According to r2SCAN+rVV10, CuBi₂Se₃Cl (space group #11) has a density of 7.11 g/cm³, an energy above competing phases of 20 meV/atom and a cohesive energy of 3.18 eV/atom. At the HSE06+D3 level, zinc-blende InP (space group F-43m) shows a net magnetic moment of 0.00 μB per atom. According to r2SCAN+rVV10, Sb₂OSe₂ (space group #12) has a density of 5.80 g/cm³, an energy above competing phases of 6 meV/atom and a cohesive energy of 3.44 eV/atom. At the HSE06 level, orthorhombic rubidium tetrafluoroborate (space group #62) shows a volume of 16.1 Å³ per atom. When it is measured, the volume is 15.61 Å³/atom (diffraction). According to r2SCAN, a (021)-oriented surface of ZrHfO (space group #31) has a surface energy of 1.85 J/m². According to r2SCAN+rVV10, Nb₃LaSr₃O₁₂ (space group #146) has a formation energy of -3.34 eV per atom. At the r2SCAN level, Ga3SiCN3 (space group Pm) shows a volume of 11.1 Å³ per atom. At the r2SCAN+rVV10 level, Ag3SbSe2S2 (space group C2) shows a volume of 24.3 Å³ per atom. According to r2SCAN, a (0001)-oriented surface of Bi₂CaSe₄ (space group #166) has a surface energy of 0.04 J/m². At the an independent-particle absorption spectrum (r2SCAN, shifted to HSE06's gap) level, wollastonite-type calcium metagermanate shows a calculated height of the onset of absorption above the band gap of 0.24 eV, a birefringence at 589 nm of 0.045 and a refractive index at 589 nm of 1.70. According to r2SCAN, CdGeAsP (space group #24) has a formation energy of -0.15 eV per atom. According to r2SCAN, a (101̄0)-oriented surface of Ti₄GeC₃ MAX phase has a work function of 3.99 eV.